Computed values

With PET-MAD-S 1.6 (machine-learned potential), we obtain for Ba7Sb3N2 (space group I4/mmm, tetragonal) an elastic constant C44 of 18.39 GPa, a Poisson's ratio (Hill average) of 0.286, a longitudinal speed of sound in a polycrystal of 3.413 km/s, a transverse speed of sound in a polycrystal of 1.867 km/s and an elastic Debye temperature of 189.1 K.
With LDA, we obtain for NiAlSn (space group I4mm) a density of states within about 0.2 eV of the Fermi level of 0.524 states/eV per atom and a mean Fermi velocity of 7.452 10⁵ m/s.
Calculations on lanthanum oxyorthosilicate (space group C2/c, monoclinic) (biaxial ε_∥ = +1.5%, (001) plane) with HSE06 yield a mean electron effective mass of 0.67 electron masses.
With LDA, we obtain for WPt4 (space group I4/m, tetragonal) (remark: doubtful: it includes the strain energy of another functional's geometry) a formation energy of -0.28 eV per atom.
With MACE-MPA-0 (machine-learned potential), we obtain for α-niobium dioxide (shear strain of +2.4% between the [001] and [110] directions) (remark: without LO-TO splitting) a highest zone-center phonon frequency of 627 cm⁻¹.
With MS1, we obtain for MoIr (space group Pnma, orthorhombic) a density of states within about 0.4 eV of the Fermi level of 0.764 states/eV per atom.
With r2SCAN, we obtain for Sc3AlIn2F14 (space group Imm2, orthorhombic) an onset of strong absorption (10 per μm) of 4.612 eV, a reflectance at 589 nm of 7.274 %, a refractive index at 589 nm of 1.739, an extinction coefficient at 589 nm of 0.000, a refractive index at 193 nm of 1.396 and an extinction coefficient at 193 nm of 0.890.
Calculations on C34H16 (space group P2_1/c, monoclinic) with SCAN+rVV10 yield a hole mass (harmonic mean over directions) of 3.018 m_e.
Calculations on WTa5Ag2 (space group P-4m2) with EAM (force field) yield an elastic constant C44 of 41.77 GPa, a Poisson's ratio (Hill average) of 0.353, a longitudinal speed of sound in a polycrystal of 4.357 km/s, a transverse speed of sound in a polycrystal of 2.076 km/s and an elastic Debye temperature of 264.1 K.
Calculations on Ca3CdO4 (space group Pmmm, orthorhombic) with HSE06 yield a theoretical smallest direct gap of 4.166 eV, a hole mass (harmonic mean over directions) of 1.039 m_e and a median energy of the optical transitions of 10.40 eV.
Calculations on Ge3Se4 (space group C2/m, monoclinic) (biaxial ε_∥ = -1.6%, (010) plane) with LDA yield a density of states within about 0.2 eV of the Fermi level of 0.368 states/eV per atom.
With r²SCAN+rVV10, we obtain for HfSnSe2Te2 (space group Cm, monoclinic) a density of states within about 0.2 eV of the Fermi level of 0.197 states/eV per atom.
Calculations on Cd2SnSe3S (space group Cm, monoclinic) (uniaxial [001] strain of +1.2%) with HSE06 yield a mean electron effective mass of 0.20 electron masses.
Calculations on alpha-Ga4GeO8 (space group C2/m) (-3% uniaxial strain along [010]) with r2SCAN yield a lattice constant a of 12.45 Å, a lattice constant b of 2.921 Å, a lattice constant c of 9.492 Å, a density of 5.658 g/cm³, a mean distance to the nearest neighbour of 1.850 Å and a shortest distance from O to its first shell of neighbours of 1.815 Å. Experimentally, Ga4GeO8 (C2/m) has a = 12.169, b = 3.005, c = 9.414 Å (diffraction, on the paper's own axes).
Calculations on V6CSb (space group R-3) with MACE-MPA-0 (machine-learned potential) yield a formation energy of -0.16 eV per atom.
Calculations on KHBr2 (space group I4/mcm, tetragonal) (shear strain of +1.5% between the [001] and [100] directions) with HSE06 yield a theoretical band gap of 5.55 eV.
With rVV10, we obtain for Ta4MoS10 (space group R3m, rhombohedral) (in the Ta4MoSe10 lattice) a theoretical band gap of 0.00 eV.
With r2SCAN, we obtain for InCu3Se2 (space group C2/m, monoclinic) a volume of 19.6 Å³ per atom.
Calculations on Mg3Cu2Cd2P4 (space group P-3m1, trigonal) with PBEsol yield a formation energy of -0.32 eV per atom.
Calculations on InGa2 (space group I4/mmm) with OFR2 yield a density of states within about 0.2 eV of the Fermi level of 0.414 states/eV per atom and a mean Fermi velocity of 13.37 10⁵ m/s.
Calculations on Ge2ZrSnO6 (space group P4/mmm, tetragonal) with LAK yield a hole mass (harmonic mean over directions) of 1.645 m_e.
With PBEsol, we obtain for Cr2CdC (space group Cm) (spins up-up-down) (remark: doubtful) a largest spin moment on one atom of 0.108 μB.
With HSE06, we obtain for TiTaGe2Si2 (space group F222, orthorhombic) a bulk modulus of 163 GPa.
Calculations on MgFeSn (space group P4/nmm, tetragonal) (up-up-down-down spin configuration) with PBEsol yield a largest spin moment on one atom of 2.043 μB and a density of states within about 0.4 eV of the Fermi level of 0.796 states/eV per atom.